First-principles data

According to r2SCAN meta-GGA, orthorhombic Ni2Al (Cmc21, #36) (at 2.5 GPa) has a mean atomic volume of 11 Å^3/atom.
At the HSE06 hybrid DFT level, rhombohedral RbCeS2 (R-3m, #166) shows a mean atomic volume of 30 Å^3/atom. Measurements on it find a volume of 29.77 Å³/atom (293 K, diffraction).
At the MACE-MPA-0 (machine-learned potential) level, tetragonal KRbRuO2Cl4 (I-4m2, #119) shows a mean atomic volume of 29 Å^3/atom.
At the DFT-LDA level, orthorhombic Cd4HgS4Te (Imm2, #44) (+1% biaxial strain in the (001) plane) shows a mean atomic volume of 26 Å^3/atom.
At the vdW-DF-cx level, hexagonal W3Te4 (P63/m, #176) shows a mean atomic volume of 24 Å^3/atom.
At the DFT (PBEsol) level, InAl2BN4 (P-42m) (at 7.5 GPa) shows a mean atomic volume of 10 Å^3/atom.
At the TM level, tetragonal NbZrTa2Si2 (I4mm, #107) shows a mean atomic volume of 17 Å^3/atom.
At the HSE06 hybrid DFT level, rhombohedral Si5C3 (R3m, #160) (+2% uniaxial strain along [0001]) (remark: doubtful: the cell isn't fully relaxed) shows a mean atomic volume of 12 Å^3/atom.
At the PET-OMat-S (machine-learned potential) level, Ti2TaMo3 (P4mm) shows a mean atomic volume of 16 Å^3/atom.
At the DFT (PBEsol) level, tetragonal CaY2Cu2Au (I4mm, #107) shows a mean atomic volume of 21 Å^3/atom.
At the DFT (PBEsol) level, orthorhombic CsKAgSb (Ama2, #40) shows a mean atomic volume of 37 Å^3/atom.
At the DFT (PBEsol) level, cubic Cu3Ga (Pm-3m, #221) shows a mean atomic volume of 12 Å^3/atom.
According to DFT (PBEsol), Rb2InAsI6 (R3) (at 1 GPa) has a mean atomic volume of 39 Å^3/atom.
At the rigid-ion Morse (force field) level, tetragonal ZrSnO4 (I-4m2, #119) (+1.6% biaxial strain in the (001) plane) shows a mean atomic volume of 14 Å^3/atom.
According to HSEsol, monoclinic Mg2Ta2O7 (C2/m, #12) has a mean atomic volume of 13 Å^3/atom.
At the r2SCAN meta-GGA level, monoclinic Sc2InYN4 (P2/m, #10) shows a mean atomic volume of 13 Å^3/atom.